Simulation summary

1. SrBiFeMnO6 in No. 146, -1.5% strain applied along the [0001] axis: DFT (PBE) atomic volume 12.0 Å³ per atom
2. ordered ZnS0.5Se0.5 in No. 156: SevenNet-l3i5 (machine-learned potential) formation enthalpy -0.75 eV per atom
3. ordered PbS0.5Se0.5 in No. 166: DFT-LDA atomic volume 25.8 Å³ per atom
4. Th2Zn17-type Sm2Fe15Al2: DFT (PBE) atomic volume 13.5 Å³ per atom
5. cubic NbC: DFT (PBEsol) (remark: without LO-TO splitting) top zone-centre optical mode 543 cm⁻¹ [experiment: zone-centre TO phonon = 17 THz (zone-centre optical mode, TO and LO not distinguished)]
6. Zn2C in No. 58: DFT (PBEsol) atomic volume 12.2 Å³ per atom
7. BiTaO4 in No. 88: MACE-MPA-0 (machine-learned potential) atomic volume 13.6 Å³ per atom [experiment: BiTaO4 (Pnna): volume = 13.72 Å³/atom (diffraction)]
8. ordered Cd0.2Hg0.8S in No. 160: Stillinger-Weber (force field) elastic stiffness c44 24.37 GPa
9. SnGe in P63/mmc: r2SCAN meta-GGA electronic density of states near the Fermi level (within about 0.2 eV) 0.485 states/eV per atom, average electron speed at the Fermi level 10.45 10⁵ m/s
10. ordered Sn0.1Si0.4Ge0.5 in No. 119, -3.6% equibiaxial strain in (001): DFT (PBE) lowest Γ-point phonon frequency excluding acoustic modes (imaginary reported as negative) 47.35 cm⁻¹
11. AuCu3Sn4 in No. 10, +3% strain applied along the [100] axis: vdW-DF-cx energy relative to the unstrained structure 6.093 meV atom⁻¹, σ_uniaxial (tensile > 0) 3.218 GPa
12. Ge3SiO8 in P2: rigid-ion Morse (force field) atomic volume 9.1 Å³ per atom
13. Cr2SiO4 in Fddd, +3% uniaxial strain along [001], other dimensions held: DFT-LDA maximum local spin moment 3.559 Bohr magnetons
14. BaAl2ZrO6 in No. 123: r2SCAN meta-GGA cell parameter a 3.746 Å, c-axis length 7.466 Å, crystal density 6.001 g/cc, mean NN distance 1.998 Å
15. ordered Ta0.5Nb0.5Re in No. 12: PET-OMat-S (machine-learned potential) bulk modulus 266 GPa
16. NbMo in No. 221, with the lattice vectors of WMo: PET-OMat-S (machine-learned potential) v_L (polycrystal) 6.137 km/s, transverse acoustic velocity v_T in polycrystalline form 2.738 km/s, θ_D from the mean sound velocity 365.2 K [experiment: unstrained Nb0.5Mo0.5 (alloy, bcc, Im-3m): Debye temperature = 380 K (calorimetric)]